Compound	Space group	Case	Theory	Remark	Volume [Å³/atom]	experiment
tetragonal In2GaP3	I-4m2, tetragonal	-	SCAN	-	24	-
Y2CdS4 thiospinel	-	-	MACE-MPA-0 (machine-learned potential)	-	26	-
hexagonal Li3Bi	P6_3/mmc, hexagonal	+2.4% uniaxial strain parallel to [11-20]	vdW-DF-C09	-	22	-
orthorhombic Y2Mn2AlSb	Amm2, orthorhombic	-	PBEsol	-	20	-
tetragonal Rb2InGaSe4	I-42m, tetragonal	-	AM05	-	30	-
trigonal InGaP2	P3m1, trigonal	-	PBEsol	-	23	-
rhombohedral BaNi2P2O8	R-3, rhombohedral	(10-10) plane strained biaxially by +0.5%	PBEsol	-	12	unstrained BaNi2P2O8 (R-3): volume = 11.98 Å³/atom (173 K, diffraction)
tetragonal Ruddlesden–Popper La4Ni3O10	-	(001) plane strained biaxially by -0.8%	PBEsol	-	12	unstrained La4Ni3O10 (Cmce): volume = 12.16 Å³/atom (diffraction)
monoclinic Fe2GeS2Se	Pc, monoclinic	-2.4% uniaxial strain parallel to [001]	PBEsol	-	14	-
cubic Sr2ZnReO6	Fm-3m, cubic	-	PBEsol	-	12	Sr2ZnReO6 (I4/m): volume = 12.46 Å³/atom (diffraction)
orthorhombic OsRu3B8	Amm2, orthorhombic	-	r2SCAN	-	9	-
tetragonal CrCoAs	P4/nmm, tetragonal	(001) plane strained biaxially by +4.5%	PET-OMat-S (machine-learned potential)	-	14	-
monoclinic CuGaBr4	C2/m, monoclinic	+0.5% uniaxial strain parallel to [010]	PBE+D3(BJ)	doubtful	25	-
GeSiCSn	P-4m2	-	PET-OMat-S (machine-learned potential)	-	19	-
Ba2YCu3O8	P4/mmm	+1.5% biaxial strain in the (100) plane	PET-OMat-S (machine-learned potential)	-	13	-
trigonal Ti2Si3C5	P3m1, trigonal	under an applied pressure of 8 GPa	MACE-MPA-0 (machine-learned potential)	-	11	-